Computed values

GGA-PBE predicts that Al8P2N3Sb3 (P3m1) has a volume of 18.6 Å³ per atom.
r2SCAN+D3(BJ) gives body-centered tetragonal ZnO a volume of 12.2 Å³ per atom. Experimentally, ZnO (P63mc) has a volume of 11.80 Å³/atom (diffraction).
GGA-PBEsol predicts that Fe3Ge (#221) has a volume of 11.6 Å³ per atom. As measured, Fe3Ge (P63/mmc) has a volume of 12.21 Å³/atom (diffraction).
GGA-PBE predicts that SiO2 (#5) ((001) in-plane biaxial strain of +2%) has a volume of 17.9 Å³ per atom. In experiments on unstrained SiO2 (P3221), the volume is 13.03 Å³/atom (diffraction).
SevenNet-0 (machine-learned potential) gives Sr2HfRuO6 (P4/mcc) a volume of 13.3 Å³ per atom.
r²SCAN predicts that In5AlAs6 (#8) has a volume of 27.5 Å³ per atom.
PET-OMat-S (machine-learned potential) predicts that B2NAs (#156) has a volume of 9.9 Å³ per atom.
GGA-PBEsol predicts that CrMoO6 (P4mm) has a volume of 13.4 Å³ per atom.
PET-OMat-S (machine-learned potential) predicts that NaCl-type BaSe (P = 0.5 GPa) has a volume of 36.9 Å³ per atom. Experiment gives BaSe (Fm-3m) at ambient pressure a volume of 35.94 Å³/atom (diffraction).
EAM (force field) gives FeMo2 (#164) (ordered P-3m1 structure with 67% unlike-atom pairs) a volume of 14.4 Å³ per atom.
vdW-DF2 gives NbSnO4 (#65) a volume of 13.9 Å³ per atom.
GGA-PBE gives TaNbC (#156) (ordered P3m1 structure with 50% unlike-atom pairs) a volume of 14.0 Å³ per atom.
GGA-PBEsol gives cubic PbTiO3 (#221) a volume of 12.1 Å³ per atom. Experimentally, PbTiO3 (P4mm) has a volume of 12.68 Å³/atom (298 K, diffraction).
MACE-MPA-0 (machine-learned potential) predicts that Ge3C (#186) ((0001) in-plane biaxial strain of +2.25%) has a volume of 17.4 Å³ per atom.
SevenNet-0+D3(BJ) (machine-learned potential) predicts that Bi3TaO7 (#2) has a volume of 14.8 Å³ per atom.
GGA-PBEsol predicts that SnHfO4 (#30) has a volume of 12.0 Å³ per atom.
MACE-MPA-0 (machine-learned potential) predicts that ordered Al0.6Ga0.4N (#166) has a volume of 8.9 Å³ per atom.
TPSS predicts that wurtzite AlSb has a volume of 29.9 Å³ per atom. When AlSb (F-43m) is measured, the volume is 28.86 Å³/atom (diffraction).
PW91 gives LaLuO3 (#156) a volume of 14.9 Å³ per atom.
r²SCAN predicts that Hf3SnO8 (#123) has a volume of 10.8 Å³ per atom.
GGA-PBEsol gives ordered AlP0.75As0.25 (#160) a volume of 21.1 Å³ per atom.
MACE-MPA-0 (machine-learned potential) predicts that CuMnSb (#119) has a volume of 19.0 Å³ per atom.
WC gives Au (Fm-3m) a volume of 17.3 Å³ per atom. As measured, Au (Fm-3m) has a volume of 16.96 Å³/atom (diffraction).
SevenNet-l3i5 (machine-learned potential) predicts that Sr2MnFeO6 (#225) (P = 5 GPa) has a volume of 11.6 Å³ per atom.